First-principles data

LiBO2 in P21/c (-1.5% uniaxial strain along [001]) was studied in PBEsol, where its volume equals 9.1 Å³/atom. When unstrained LiBO2 (P21/c) is measured, the volume is 9.26 Å³/atom (diffraction).
Within r2SCAN+D4, cubic antimony in Pm-3m, cubic is found to have a volume of 29.0 Å³/atom. In the lab, Sb (Pm-3m) shows a volume of 31.55 Å³/atom (diffraction).
Within LDA, monoclinic YTaS4 in C2/c, monoclinic is found to have a volume of 20.2 Å³/atom.
tetragonal MnFeNi6 in P4/mmm, tetragonal (ε_biax = -1.2% in the (001) plane) was studied in PBEsol, where its volume equals 10.6 Å³/atom.